Computed values

## SnZnSSe [P3m1], sheet, 3 layers
hybrid DFT (HSE06) results
theoretical VBM–CBM gap: 1.27 eV

## TiRuP (10-10) surface [No. 189], 16.1 Å thick film
hybrid DFT (HSE06) results
theoretical VBM–CBM gap: 0.00 eV
lab value: bulk TiRuP (P-62m): band gap 0 eV (a metal, no gap)

## Ag3Cu [No. 129]
hybrid DFT (HSE06) results
theoretical VBM–CBM gap: 0.00 eV

## Pb2HgO2Cl2 [No. 12]
MS2 results
theoretical VBM–CBM gap: 2.44 eV

## Pb4GeSe5 [I4], (100) surface, 9.5 Å film
hybrid DFT (HSE06) results
theoretical VBM–CBM gap: 1.65 eV
lab value: bulk Pb4GeSe5 (alloy, Fm-3m): band gap 0.35 eV (300 K)

## Cd4HgSe5 [R3m], (11-20) surface, 4.3 Å film
MGGAC results
theoretical VBM–CBM gap: 2.51 eV

## LiPF6 (110) surface [No. 225], 12.9 Å thick film
hybrid DFT (HSE06) results
theoretical VBM–CBM gap: 9.44 eV

## Pd3S2 (0001) surface [No. 155], 10.3 Å thick film
hybrid DFT (HSE06) results
theoretical VBM–CBM gap: 0.00 eV

## La3Ag2Al4, (001)-oriented film, ≈8-Å-thick layer with the outermost Al substituted by In, indices in the ordered crystal's lattice basis
hybrid DFT (HSE06) results
theoretical VBM–CBM gap: 0.00 eV

## MnAu2Zn, (110)-oriented film, around 9 angstroms thick, outermost gold swapped out for silver
hybrid DFT (HSE06) results
theoretical VBM–CBM gap: 0.00 eV

## InBiO2, (10-10)-oriented film, roughly 9 angstroms thick, using the ordered phase's crystallographic axes
rev-vdW-DF2 results
theoretical VBM–CBM gap: 0.00 eV

## BaCoSi2, (100)-oriented film, roughly 10 angstroms thick, using the ordered phase's crystallographic axes
DFT (r2SCAN) results
theoretical VBM–CBM gap: 0.00 eV

## Ge4SeTe2S [No. 8]
hybrid DFT (HSE06) results
remark: doubtful
theoretical VBM–CBM gap: 0.61 eV

## HfTi3C2As2 [P3m1], (11-20) surface, 4.8 Å film
DFT (PBEsol) results
theoretical VBM–CBM gap: 0.00 eV

## Pb4SnSSe4 (100) surface [No. 87], 19.1 Å thick film
EV93 results
theoretical VBM–CBM gap: 1.11 eV

## HfGeTe, (100)-oriented film, roughly 10 angstroms thick
HSEsol+SOC results
theoretical VBM–CBM gap: 0.00 eV